Simulation summary

Formula & Symmetry & System & Functional & Remark & Result & measured \\
\hline
MnCoPd & I4mm, tetragonal & - & MACE-MPA-0 (machine-learned potential) & doubtful: it relaxed to a cell whose proportions differ from the given one's by over 8% & wavenumber of the lowest-lying optical phonon at the Brillouin zone centre (negative if imaginary) 121.6 cm-1 & - \\
barium iron niobate & P4/mmm, tetragonal & - & PET-OMat-S (machine-learned potential) & not the ground state & wavenumber of the lowest-lying optical phonon at the Brillouin zone centre (negative if imaginary) -107.5 cm-1 & - \\
ordered IrGe0.5Si0.5 & Pmn2_1, orthorhombic & - & PBEsol & - & volume 14.7 Å3/atom & - \\
TiWSi4 & Amm2, orthorhombic & - & TPSS & - & volume 13.8 Å3/atom & - \\
AuAlSe2 & - & two-dimensional structure, +0.75% biaxial strain in its plane & PBE & without LO-TO splitting & highest optical phonon frequency at Γ 389 cm-1 & - \\
enargite-type copper selenophosphate & - & -1% biaxial strain in the (100) plane & r2SCAN & - & calculated bandgap energy 0.39 eV & unstrained Cu3PSe4 (Pmn21): band gap = 1.35 eV (optical band gap) \\
BiMn2SbO6 & R3, rhombohedral & spins alternating (0001) planes & PBEsol+U & - & highest spin magnetic moment among all atomic sites 4.532 Bohr magnetons; E − E_FM (FM-initialized reference) 200.8 meV per Mn atom & - \\
VNb2CN2 & Immm & - & MACE-MPA-0 (machine-learned potential) & - & G_H 115.3 GPa; E_VRH 299.3 GPa; ν (Hill average) 0.297; polycrystalline P-wave velocity 7.356 km s⁻¹; transverse elastic wave velocity in the polycrystal 3.950 km s⁻¹; θ_D^el 602.3 K & - \\